Simulation summary

Compound; Symmetry; System; Theory; Remark; Highest-frequency Γ mode without LO–TO splitting [cm-1]; experimental value
Mn₂NiCo; Pmm2; -; MEAM (force field); without LO-TO splitting; 262; -
Sn₂CdZnO₄; P4/mmm; -; SevenNet-l3i5 (machine-learned potential); without LO-TO splitting; 252; -
titanium monosilicide; Cmmm; biaxial ε∥ = +3%, (010) plane; RPBE; without LO-TO splitting; 321; -
cuprite copper(I) oxide; -; -; GGA-PBEsol; without LO-TO splitting; 654; highest zone-centre phonon 79 meV (Γ4- (Γ15-) mode)
zinc blende indium(III) phosphide; F-43m; strained +3.6% in shear between [110] and [001]; PBE+D3(BJ); without LO-TO splitting; 302; unstrained InP (zinc blende, F-43m): highest zone-centre phonon 302 cm⁻¹ (confocal micro-Raman)
LiGePO5; Pnma; -; CHGNet 0.3.0 (machine-learned potential); without LO-TO splitting; 1067; -
PtTe; -; two-dimensional structure; SevenNet-0 (machine-learned potential); without LO-TO splitting; 138; -
NaLaHf₂O₆; P4/mmm; -; GGA-PBEsol; without LO-TO splitting; 798; -
ScSbSeTe2; -; sheet; PET-OMat-S (machine-learned potential); without LO-TO splitting; 236; -
SnGe; C2/m; biaxial ε∥ = +2.25%, (001) plane; PET-OMAD-S (machine-learned potential); without LO-TO splitting; 154; -
rock salt lanthanum phosphide; -; biaxial ε∥ = -2.4%, (001) plane; PET-OMat-S (machine-learned potential); without LO-TO splitting; 179; -
ScMn₂AlAs; I4mm; -; SevenNet-0 (machine-learned potential); without LO-TO splitting; 342; -
cubic aluminium phosphide; -; -4.5% strain along [110], no Poisson relaxation; GGA-PBEsol; without LO-TO splitting; 464; unstrained AlP (F-43m): zone-centre TO phonon 54.6 meV (300 K)
rock-salt PbSe; Fm-3m; +0.8% uniaxial strain along [110]; DFT-LDA; without LO-TO splitting; 38; unstrained PbSe (Fm-3m): zone-centre TO phonon 5.4 meV (far-infrared reflection)
InAlN2; R-3m; -; rev-vdW-DF2; without LO-TO splitting; 592; -
VTaC2; P-6m2; -; SevenNet-l3i5 (machine-learned potential); without LO-TO splitting; 658; -